Simulation summary

When Ru3NiSi8 (space group Pm-3m) is calculated with PBEsol, the average DOS within approximately ±0.4 eV of the Fermi level is 0.471 states/eV per atom.
When SnZnO2 (space group P4mm) (at 1.5 GPa) is calculated with PBEsol, the average DOS within approximately ±0.4 eV of the Fermi level is 0.138 states/eV per atom.
We ran PBE on MoSnW2Se4Te4 (space group Cm) and found that its average DOS within approximately ±0.4 eV of the Fermi level is 0.238 states/eV per atom.
When V2MnO4 (space group Fd-3m) is calculated with PBE (remark: not the ground state), the average DOS within approximately ±0.4 eV of the Fermi level is 0.735 states/eV per atom, the spin polarisation near the Fermi level is 85.72 % and the max. atomic spin moment ms is 4.386 Bohr magnetons. Experiment gives V2MnO4 (Fd-3m) an ordered moment of 4.2 μB (for Mn, roughly, at 5 K, by neutron diffraction, on a powder).
We ran rev-vdW-DF2 on BaLaC12 (space group P4/mmm) and found that its average DOS within approximately ±0.4 eV of the Fermi level is 0.664 states/eV per atom.
We ran LDA on SnSi5C4Ge2 (space group Cm) and found that its average DOS within approximately ±0.4 eV of the Fermi level is 0.097 states/eV per atom.
When Zr2SSe2Te (space group P3m1) (-2% [1-100] uniaxial strain) is calculated with r2SCAN+rVV10, the average DOS within approximately ±0.4 eV of the Fermi level is 0.358 states/eV per atom.
When GeCO4 (space group P4/nbm) (with the lattice vectors of SnCO4) is calculated with PBE (remark: doubtful), the average DOS within approximately ±0.4 eV of the Fermi level is 0.545 states/eV per atom.
We ran PW91 on PdMn (space group Pm-3m) (with the lattice vectors of MnHg) and found that its average DOS within approximately ±0.4 eV of the Fermi level is 0.599 states/eV per atom and its max. atomic spin moment ms is 4.099 Bohr magnetons. In the lab, unstrained PdMn (P4/mmm) shows an ordered moment of 4.4 μB (for Mn, neutron diffraction).
When V2TiHfO8 (space group P2) (3 GPa) is calculated with PBEsol, the average DOS within approximately ±0.4 eV of the Fermi level is 0.384 states/eV per atom, the spin polarisation near the Fermi level is 92.79 % and the max. atomic spin moment ms is 1.039 Bohr magnetons.
We ran SCAN on In3Co (space group P42/mnm) (under biaxial strain of -0.75% in the (001) plane) and found that its average DOS within approximately ±0.4 eV of the Fermi level is 0.395 states/eV per atom.
When FeMnAs (space group P4/nmm) is calculated with PBE, the average DOS within approximately ±0.4 eV of the Fermi level is 0.759 states/eV per atom and the max. atomic spin moment ms is 3.074 Bohr magnetons. Experimentally, it has an ordered moment of 3.6 μB (for Mn, neutron diffraction).